DFT results

- B$_{7}$N$_{5}$P$_{2}$ (space group No. 119): r2SCAN cell length a 2.749 angstrom, c-axis length 27.37 angstrom, mass per unit volume 3.333 g cm⁻³, average nearest-neighbor distance 1.659 angstrom
- Cd$_{2}$Sn$_{2}$ZnSe$_{5}$ (cadmium tin zinc selenide) (space group No. 160), under 1.5 GPa: r2SCAN cell length a 4.025 angstrom, c-axis length 49.63 angstrom, mass per unit volume 6.599 g cm⁻³, average nearest-neighbor distance 2.826 angstrom, minimum first-shell distance around Se 2.703 angstrom, maximum first-shell bond length around selenium 2.952 angstrom
- half-Heusler TiPtGe (space group F-43m): HSE06 cell length a 5.930 angstrom, mass per unit volume 10.05 g cm⁻³, average nearest-neighbor distance 2.568 angstrom, minimum first-shell distance around Ge 2.568 angstrom, maximum first-shell bond length around germanium 2.568 angstrom; vs experiment: a = 5.935 Å (powder, diffraction)
- Ni$_{2}$S$_{3}$ (nickel sulfide) (space group No. 166), under 4.5 GPa: r²SCAN+D3(BJ) cell length a 3.327 angstrom, c-axis length 43.72 angstrom, mass per unit volume 5.076 g cm⁻³, average nearest-neighbor distance 2.193 angstrom, mean first-shell distance ⟨R⟩ for the Ni site 2.200 angstrom
- CaZrN$_{2}$ (calcium zirconium nitride) (space group No. 129): HSE06 cell length a 3.944 angstrom, c-axis length 8.220 angstrom, mass per unit volume 4.138 g cm⁻³, average nearest-neighbor distance 2.123 angstrom
- Ta2Nb2SiC2 (space group R3m), +1.2% biaxial strain in the (0001) plane: r2SCAN cell length a 3.153 angstrom, c-axis length 34.56 angstrom, mass per unit volume 10.04 g cm⁻³, average nearest-neighbor distance 2.268 angstrom, minimum first-shell distance around C 2.176 angstrom, maximum first-shell bond length around carbon 2.208 angstrom
- Ga$_{3}$AlBSb$_{5}$ (space group No. 160), +2% (0001) biaxial strain: r2SCAN cell length a 4.309 angstrom, c-axis length 51.66 angstrom, mass per unit volume 5.132 g cm⁻³, average nearest-neighbor distance 2.570 angstrom, minimum first-shell distance around Ga 2.646 angstrom, maximum first-shell bond length around gallium 2.649 angstrom
- intermetallic V$_{5}$CrFe$_{4}$ (space group No. 123): PBEsol cell length a 2.844 angstrom, mass per unit volume 7.674 g cm⁻³, average nearest-neighbor distance 2.447 angstrom
- TaNbC$_{2}$ (tantalum niobium carbide) (space group No. 187), under 10 GPa: r2SCAN cell length a 3.073 angstrom, c-axis length 5.305 angstrom, mass per unit volume 11.40 g cm⁻³, average nearest-neighbor distance 2.214 angstrom, minimum first-shell distance around Nb 2.218 angstrom, maximum first-shell bond length around niobium 2.218 angstrom
- TaCr8 (space group I4/mmm): r2SCAN cell length a 8.656 angstrom, c-axis length 2.886 angstrom, mass per unit volume 9.168 g cm⁻³, average nearest-neighbor distance 2.415 angstrom, minimum first-shell distance around Ta 2.579 angstrom, maximum first-shell bond length around tantalum 2.931 angstrom
- Au$_{6}$Si (gold silicide) (space group No. 123): PBEsol cell length a 4.155 angstrom, c-axis length 6.971 angstrom, mass per unit volume 16.70 g cm⁻³, average nearest-neighbor distance 2.641 angstrom
- Ti$_{3}$S$_{4}$SeTe (space group No. 156), under 8 GPa: r²SCAN+D3(BJ) cell length a 3.365 angstrom, c-axis length 16.55 angstrom, mass per unit volume 4.895 g cm⁻³, average nearest-neighbor distance 2.441 angstrom, minimum first-shell distance around S 2.387 angstrom, maximum first-shell bond length around sulfur 2.399 angstrom
- C$_{24}$H$_{12}$Cl$_{4}$N$_{4}$O$_{2}$S$_{8}$ (space group No. 2), under 0.5 GPa: r²SCAN+D3(BJ) cell length a 3.642 angstrom, lattice parameter b 11.91 angstrom, c-axis length 15.60 angstrom, mass per unit volume 1.971 g cm⁻³, average nearest-neighbor distance 1.304 angstrom, minimum first-shell distance around O 1.254 angstrom; vs experiment: C24H12Cl4N4O2S8 (P-1): a = 3.757, b = 12.243, c = 15.804 Å (293.1 K, X-ray diffraction, on the paper's own axes)
- intermetallic VMnGa (space group No. 107): PBEsol cell length a 2.962 angstrom, c-axis length 8.428 angstrom, mass per unit volume 7.889 g cm⁻³, average nearest-neighbor distance 2.450 angstrom
- Ba$_{8}$Sn$_{3}$GeP$_{8}$ (space group No. 1): PBEsol cell length a 7.597 angstrom, lattice parameter b 8.651 angstrom, c-axis length 9.540 angstrom, mass per unit volume 4.871 g cm⁻³, average nearest-neighbor distance 2.732 angstrom
- Sc6Co3AsP2 (space group C2), at 2.5 GPa: r2SCAN cell length a 8.363 angstrom, lattice parameter b 9.729 angstrom, c-axis length 5.198 angstrom, mass per unit volume 4.928 g cm⁻³, average nearest-neighbor distance 2.505 angstrom, minimum first-shell distance around Sc 2.621 angstrom